formula & space group & case & functional & result & expt. \\
\hline
Ni3Al4 & C2/m & -2.4% biaxial strain in the (100) plane & DFT-PBEsol & distance from nickel to the furthest atom in its first coordination sphere 2.513 Å; (100) out-of-plane strain 3.118 % & - \\
MgLiHBr2 & P2/m & - & DFT-PBEsol & crystal density 3.216 g/cm3; mean nearest-neighbour (NN) spacing 2.332 Å; a-axis lattice constant 3.712 Å; lattice parameter b 3.703 Å; lattice constant c 7.429 Å; angle between the a and c axes of the conventional cell 103.9 deg & - \\
NbTaLiNaO6 & R3 & - & DFT-PBE & electron band mass 1.40 mₑ & - \\
ScBP2 & P-3m1 & uniaxial strain ∥ [0001]: +1.5%, transverse dimensions constant & DFT (LDA) & density of states within about 0.2 eV of the Fermi energy 0.485 states/eV per atom & - \\
AlIrCo2 & Immm & - & DFT-PBEsol & formation energy from the elements -0.2 eV atom⁻¹ & - \\
PdPtMn2 & Pmmm & uniaxial strain ε = +3.6% along [100] & DFT-PBE & net magnetization 0.0 μ_B/atom & - \\
caustic soda & P21/m & - & PET-MAD-S 1.6+D3(BJ) (machine-learned potential) & volume per atom 10 Å3/atom & volume 10.98 Å³/atom (diffraction) \\
Pt & Fm-3m & - & DFT (r2SCAN) & density of states within about 0.2 eV of the Fermi energy 1.748 states/eV per atom; Fermi-surface average of vF 4.363 10⁵ m/s; GH 51.97 GPa; E_VRH 146.7 GPa; elastic stiffness constant C11 333.4 GPa; elastic stiffness constant C12 245.1 GPa & shear modulus 64.2 GPa, Young's modulus 167 GPa (293 K), C11 346.7 GPa (fcc, 298 K), C12 254 GPa (extrapolated to 0 K) \\